Calculated properties

At the DFT (PBE) level, a tellurium atom occupying a chlorine lattice site in Na2HCl (#166) (under -0.8% of biaxial strain in the (0001) plane ({111} on the underlying cubic axes), 1 in 7) (remark: doubtful: it includes the strain energy of another functional's geometry) shows a substitution energy E_sub of 4.03 eV.
According to DFT (PBEsol), an antimony atom occupying a silicon lattice site in Hf2SnSiO8 (#119) (1 in 4) has an a-axis lattice constant of 6.713 Å, a unit-cell parameter c of 6.491 Å, a mean dopant-site bond length (CN = 4) of 1.945 Å and a relative change in mean atomic volume of 2.286 %.
According to DFT (PBE), In3P2As (#156) has a calculated maximum gap around the Fermi energy of 0.225 eV and a calculated gap between the highest occupied and lowest unoccupied levels of 0.225 eV.
According to DFT (PBE), the Li2HOI (001) surface (#62) (6.6 Å film) has an E_surf of 0.17 J/m^2.
According to DFT-LDA, a neutral vacancy on the aluminum sublattice in Al2SbBi (#115) (32-atom cell) has a calculated maximum gap around the Fermi energy of 0.523 eV and a calculated gap between the highest occupied and lowest unoccupied levels of 0.000 eV.
According to DFT (PBEsol), Hf2ZrSnO8 (#1) has a low-frequency dielectric constant of 18.6.
According to revPBE+D3(BJ), the tetragonal germania (110) surface (15.7 Å film) (remark: doubtful: it includes the strain energy of another functional's geometry) has an E_surf of 1.36 J/m^2.
According to r2SCAN meta-GGA, MnCoAl2 (#123) has a density of states within about 0.2 eV of the Fermi energy of 0.341 states/eV per atom, a Fermi velocity averaged over the Fermi surface of 4.904 10⁵ m/s, a spin polarization near E_F of -1.78 % and a max. atomic spin moment m_s of 2.626 Bohr magnetons.
According to DFT (PBEsol), the BaTiNi2Sb2 (11-20) surface (#160) (4.3 Å film) has an IP of 3.54 eV.
According to DFT-LDA, the (010) surface of MnNiP (Pnma) (6.9 Å film) has a density of states within about 0.2 eV of the Fermi energy of 0.853 states/eV per atom, a spin polarization near E_F of -32.59 % and a max. atomic spin moment m_s of 2.226 Bohr magnetons.
According to PET-OMAD-S (machine-learned potential), an indium atom occupying a cadmium lattice site in Cd2AsP3 (#5) (1 in 8) has a substitution energy E_sub of 0.38 eV.
At the PBE0@PBE level, the tetragonal lanthanum niobate (001) surface (8.6 Å film) shows an IP of 8.41 eV.
At the r2SCAN meta-GGA level, the (10-10) surface of NiAs-type PtSn (P63/mmc) (3.6 Å film) shows an E_surf of 1.03 J/m^2.
At the DFT (PBE) level, the zinc-blende ZnSe (110) surface (#216) (6.0 Å film) shows an IP of 5.66 eV. Experimentally, the (110) surface of ZnSe (F-43m) has an ionisation energy of 6.82 eV ((110) face).
According to DFT (PBE), the (010) surface of Cd2HgSeTe2 (Imm2) (9.2 Å film) has an EA of 4.29 eV.
At the DFT (PBEsol) level, the rutile-type iridium oxide (001) surface (9.5 Å film) shows a vacuum work function of 5.01 eV.
At the PET-OMat-S (machine-learned potential) level, neutral cobalt on the aluminum site in B2 cobalt aluminide (#221) (32-atom cell, Co-rich) shows a formation enthalpy of 0.52 eV.
At the PBE+D3(BJ) level, a sheet of TiSnSe4 (P2/m) (1 layer) shows a cleaving energy of 0.42 J/m^2.
According to DFT-LDA, a (11-20) film of MgAl2 (about 7 Å thick ({110} on the underlying cubic axes), with In for the outermost Al) has an avg. NN distance r_NN of 2.878 Å, a thickness between the outermost atoms of 6.212 Å and a nearest-neighbor distance between a substituted site and the rest of the film of 2.913 Å.
According to r²SCAN+D4, a freestanding sheet of BiSbTe3 (#166) (1 layer) has a hole eff. mass (directional harmonic avg.) of 0.419 m₀.
At the DFT (PBEsol) level, the TiNbC2 (10-10) surface (#166) (4.5 Å film) (remark: doubtful: it includes the strain energy of another functional's geometry) shows an E_surf of 4.33 J/m^2.
According to MACE-MPA-0 (machine-learned potential), Pb5S4Se (#12) has an average volume per atom of 27.9 Å³/atom.
At the DFT (PBEsol) level, Sr2Bi (#139) shows a calculated band-gap energy of 0.00 eV.
According to PBE0@PBE, the (001) surface of rock-salt AgCl (Fm-3m) (11.2 Å film) has an EA of 3.83 eV. Experiment gives AgCl (Fm-3m) an electron affinity of 3 eV.